First-principles data

When BaCu2Se2 [I4/mmm] is calculated with DFT-PBEsol, the cell volume per atom is 21 Å^3/atom. In the lab, BaCu2Se2 (I4/mmm) shows a volume of 21.52 Å³/atom (diffraction). When CaAgN [P42/mmc] is calculated with DFT-PBEsol, the lowest zone-centre optic mode frequency (negative when imaginary) is -82.53 cm-1. When Li2PbS3 [Imm2] is calculated with EV93 (remark: doubtful), the directionally averaged hole effective mass (harmonic mean) is 1.028 m0. When Mg2Ge4TeS2Se3 [Cm] is calculated with GW (G₀W₀@r²SCAN), the computed band gap E_g is 0.7 eV. We ran DFT (r2SCAN) on Ge3C [P3m1] and found that its computed band gap E_g is 0.0 eV. We ran hybrid DFT (HSE06) on NaGeSb [P3m1] and found that its computed band gap E_g is 0.4 eV. We ran DFT (r2SCAN) on La2O2Te [P-3m1] (remark: without LO-TO splitting) and found that its highest Γ-point phonon frequency is 387 cm-1. When Cu3GeN [Pm-3m] is calculated with PET-OMat-S (machine-learned potential), the cell volume per atom is 13 Å^3/atom. We ran DFT (LDA) on In4BP5 [R3m] and found that its E_form is 0.0 eV atom⁻¹. When MoRu3 [P63/mmc] is calculated with DFT (r2SCAN) (remark: without LO-TO splitting), the highest Γ-point phonon frequency is 238 cm-1. When ordered In0.8Al0.2N [R3m] is calculated with evGW@r²SCAN, the computed band gap E_g is 0.7 eV. When Y2MgAl [P4/mmm] (using the Y2ZnAl cell parameters) is calculated with DFT (r2SCAN), the phonon-induced electrical resistivity parallel to the basal plane at 300 K is 41.86 μΩ-cm, the ρ_c (phonon-limited, 300 K) is 36.60 μΩ-cm, the λ_ep is 0.300 and the mean free path l_e of conduction electrons at 300 K is 6.460 nm. We ran r²SCAN+D3(BJ) on Mg2AgInSe4 [I-42m] (+1.5% biaxial strain in the (100) plane) and found that its computed minimum vertical band gap is 1.578 eV. When zinc-blende InSb [F-43m] (-1% uniaxial strain along [110]) is calculated with DFT (LDA), the cell volume per atom is 34 Å^3/atom. As measured, unstrained InSb (F-43m) has a volume of 34.12 Å³/atom (diffraction). When K4CdAs2 [R-3m] is calculated with DFT-PBEsol, the bulk modulus B is 16 GPa. When Ca2Au2AsSb [P3m1] is calculated with DFT-PBEsol, the bulk modulus B is 57 GPa. We ran AM05 on Li2O [Fm-3m] (+2.4% equibiaxial strain in (110)) and found that its computed minimum vertical band gap is 4.974 eV. We ran evGW0@PBEsol on HgGaBr4 [P-1] (at 1.5 GPa) and found that its computed minimum vertical band gap is 4.272 eV. We ran PBEsol+D3(BJ) on Sr6AsN [C2/m] and found that its average DOS within approximately ±0.2 eV of the Fermi level is 0.821 states/eV per atom. We ran DFT (r2SCAN) on RaPH [R3m] and found that its orientationally averaged electronic relative permittivity ε_r,∞ is 5.551 and its static refractive index n(0) averaged over directions is 2.356. We ran MACE-MPA-0 (machine-learned potential) on VMoF6 [R-3] (+0.75% [11-20] uniaxial strain) (remark: without LO-TO splitting) and found that its highest Γ-point phonon frequency is 540 cm-1. We ran DFT (r2SCAN) on NaAgS [P63/mmc] and found that its cell volume per atom is 20 Å^3/atom. We ran hybrid DFT (HSE06) on Sr2AuAs [R3m] and found that its computed minimum vertical band gap is 0.936 eV. We ran CAM-B3LYP on ordered In0.8Ga0.2N [R-3m] (using the Sc4GaN5 cell parameters) and found that its computed minimum vertical band gap is 5.123 eV. Experimentally, In0.8Ga0.2N (alloy, P63mc) has a band gap of 0.98 eV (film, 10 K, photoluminescence). We ran DFT-PBEsol on MnFe2Al3 [P4/mmm] (at 8 GPa) and found that its lowest zone-centre optic mode frequency (negative when imaginary) is 184.7 cm-1. When Pb2AlTaO6 [Fm-3m] is calculated with DFT (LDA), the computed minimum vertical band gap is 2.571 eV. We ran DFT-PBEsol on AlBr2I [P63/mmc] and found that its cell volume per atom is 31 Å^3/atom. When In2Al3PAs4 [I-4m2] (at 6 GPa) is calculated with DFT-PBEsol (remark: doubtful), the static k value is 12. When TaRhNiMn [I-4m2] is calculated with hybrid DFT (HSE06) (remark: doubtful: it relaxed to a cell whose proportions differ from the given one's by over 8%), the computed band gap E_g is 0.0 eV. When Sn3TeS2Se3 [P3m1] is calculated with rVV10, the E_form is -0.3 eV atom⁻¹. We ran Hartree-Fock on NaCaLuH6 [P-6] (at 5 GPa) and found that its cell volume per atom is 11 Å^3/atom. When BeHgS2 [P-4m2] is calculated with DFT-PBEsol, the single-crystal elastic constant C13 is 65.05 GPa, the single-crystal elastic constant C33 is 119.8 GPa, the single-crystal elastic constant C44 is 39.61 GPa, the Poisson's ratio (Hill) is 0.322, the v_L (polycrystal) is 4.443 km s⁻¹ and the polycrystalline shear wave velocity is 2.275 km s⁻¹.